Simulation summary

Compound & Space group & Case & Method & Remark & Result & measured \\
\hline
perovskite LuLaO$_3$ & - & S$_{\mathrm{O}}$ (4-fold site), 1 in every 24 substituted & PBEsol & - & calculated largest energy gap near the Fermi level 3.918 eV; calculated ε(lowest unoccupied) − ε(highest occupied) 3.918 eV & LuLaO3 (Pnma): optical gap = 5.6 eV (at an unstated temperature, on a single crystal) \\
Ga$_3$P$_2$As & Cc & - & HSE06 & - & calculated largest energy gap near the Fermi level 2.140 eV; calculated ε(lowest unoccupied) − ε(highest occupied) 2.140 eV & - \\
CsSiTe$_3$ & Cc & P$_{\mathrm{Si}}$ (site 1 of 2), 1 in every 8 substituted & r2SCAN+rVV10 & - & calculated largest energy gap near the Fermi level 0.368 eV; calculated ε(lowest unoccupied) − ε(highest occupied) 0.000 eV & - \\
SrPSe$_3$ & P2$_1$/c & Bi$_{\mathrm{Se}}$ (site 2 of 3), 1 in every 24 substituted & RS-DDH & doubtful & calculated largest energy gap near the Fermi level 1.309 eV & - \\
In$_2$Ge$_2$O$_7$ & Fd$\bar{3}$m & Ni$_{\mathrm{In}}$, 1 in every 8 substituted & HISS & doubtful & calculated largest energy gap near the Fermi level 1.614 eV & undoped In2Ge2O7 (C2/m): band gap = 4.43 eV \\
ordered Sc$_{0.625}$Al$_{0.375}$N & P2/m & Al$_{\mathrm{Sc}}^{×}$ (site 3 of 4), cell size N$_{atoms}$ = 32 & HSE06 & - & calculated largest energy gap near the Fermi level 1.661 eV; calculated ε(lowest unoccupied) − ε(highest occupied) 1.661 eV & - \\
AlSb & - & Se$_{\mathrm{Al}}$, 1 in every 27 substituted & LDA & - & calculated largest energy gap near the Fermi level 0.510 eV; calculated ε(lowest unoccupied) − ε(highest occupied) 0.000 eV & undoped AlSb (F-43m): band gap = 1.6 eV (300 K) \\
WO$_3$ & P$\bar{4}$2$_1$m & - & CAM-B3LYP & - & calculated largest energy gap near the Fermi level 5.460 eV; calculated ε(lowest unoccupied) − ε(highest occupied) 5.460 eV & WO3 (phase not stated): band gap = 2.8 eV (indirect, approximate) \\